ThPbTe3 [Fddd], temperature: 600, bands: hse06, carriers: holes, doping: 19 by strained cells' stresses (r2SCAN) → longitudinal modulus, as AMSET was given it 35 GPa
PtMn2O6 [P21212] by r2SCAN+U → volume 9.8 Å³/atom
MoZrN2 [Pnma] by r2SCAN+DMFT at 600 K with no U on the anions, paramagnetic, from the conductivity under 0.5 eV → plasma energy of the conductivity under 0.5 eV by DMFT 3.79 eV
Ti3N2Se [P63/mmc] by r2SCAN → net magnetic moment 0.00 μB/atom
Mn3Ag4O8 [R32] by r2SCAN+U → volume 12.1 Å³/atom
Mg2AlSbN4 [I-4], temperature: 300 by Boltzmann equation in r2SCAN+rVV10 → mean lattice thermal conductivity at 300 K by the Boltzmann equation in r2SCAN 54.15 W/(m K), lattice thermal conductivity in r2SCAN with dispersion forces at 300 K in the worst direction 53.5 W/(m K), ratio of the best direction's lattice thermal conductivity to the worst's at 300 K by the Boltzmann equation in r2SCAN 1.03, mean width of the phonons, as a share of their frequency, at 300 K by the Boltzmann equation in r2SCAN 0.34 %, share of the lattice thermal conductivity that is tunnelling between modes at 300 K by the Boltzmann equation in r2SCAN 0.17 %
Ti3B2S2 [P-6m2] by r2SCAN → net magnetic moment 0.00 μB/atom
Sc3P2Te [P63/mmc], spin-orbit: if heavy by the Boltzmann equation for a metal (r2SCAN, scaled by Ziman's formula, with PBEsol's spin-orbit correction) → phonon-limited resistivity at 77 K by Ziman's formula in r2SCAN, with any correction for spin-orbit coupling 1.72 μΩ cm
PdLi2Si [F-43m] by r2SCAN → shear modulus 46 GPa, Young's modulus 119 GPa
BeHfSi [P63/mmc] by PBEsol → volume 13.8 Å³/atom
ScZr5Ni3 [Fmmm] by r2SCAN → spin polarisation of the current, negative for the minority spin 0.00 %, lowest plasma frequency of any direction 2.14 eV, highest plasma frequency of any direction 2.46 eV, resistivity times mean free path 20.2 10⁻¹⁶ Ω m², resistivity times mean free path, along the best axis 16.6 10⁻¹⁶ Ω m², resistivity times mean free path, along the worst axis 22.8 10⁻¹⁶ Ω m²
TiHfBiTlO6 [R3m] by Meep, on r2SCAN with the gap of HSE06 → efficiency of a flat lens's zone at 532 nm 57 %
AuY10P5S4 [P4/mmm] by r2SCAN → density 5.07 g/cm³, energy above competing phases 52 meV/atom, cohesive energy 5.62 eV/atom, states at Fermi level 0.31 per eV per atom
B19C2N19 [R3m], without spin polarization by HSE06 → calculated band gap 4.56 eV
TaSmCa2O6 [P21], (100) facet by r2SCAN → surface energy 1.31 J/m2
NbTiAlO6 [P42nm] by HSE06 → net magnetic moment 0.00 μB/atom
ThAsH [P-6m2] by r2SCAN → formation energy -1.26 eV/atom
WSnO4 [Cmmm] by r2SCAN+U → net magnetic moment 0.00 μB/atom
TiTa3V2C [Fd-3m] by r2SCAN → bulk modulus 187 GPa
CuLiO2 [C2/m], temperature: 300 by r2SCAN+U → lattice thermal conductivity in its best direction at 300 K by the Boltzmann equation in r2SCAN+U 33.30 W/(m K), mean lattice thermal conductivity with one isotope of each element at 300 K by the Boltzmann equation in r2SCAN+U 15.74 W/(m K), share of the heat-carrying phonons' scattering that is by four-phonon collisions at 300 K by the Boltzmann equation in r2SCAN+U 15.1 %, free path beyond which half of the heat is carried at 300 K by the Boltzmann equation in r2SCAN+U 15.8 nm, lattice thermal conductivity along a at 300 K by the Boltzmann equation in r2SCAN+U 6.11 W/(m K), lattice thermal conductivity along b at 300 K by the Boltzmann equation in r2SCAN+U 33.30 W/(m K)
MoNb3C4 [Pm-3m] by r2SCAN → formation energy -0.43 eV/atom
V2O5 [I4/mmm] by HSE06 → calculated band gap 1.07 eV; vs measured: V2O5 (orthorhombic layered (Pmmn)): optical gap = 2.3 eV (single crystal, 300 K, transmission EELS)
Al2O3 [C2/m] by r2SCAN (remark: without LO-TO splitting) → highest zone-center phonon frequency 1170 cm-1; vs measured: Al2O3 (corundum, R-3c): highest zone-centre phonon = 751 cm⁻¹ (ceramic, Raman backscattering)
In2IrRhMg2 [P42/nnm] by LDA → volume 19.5 Å³/atom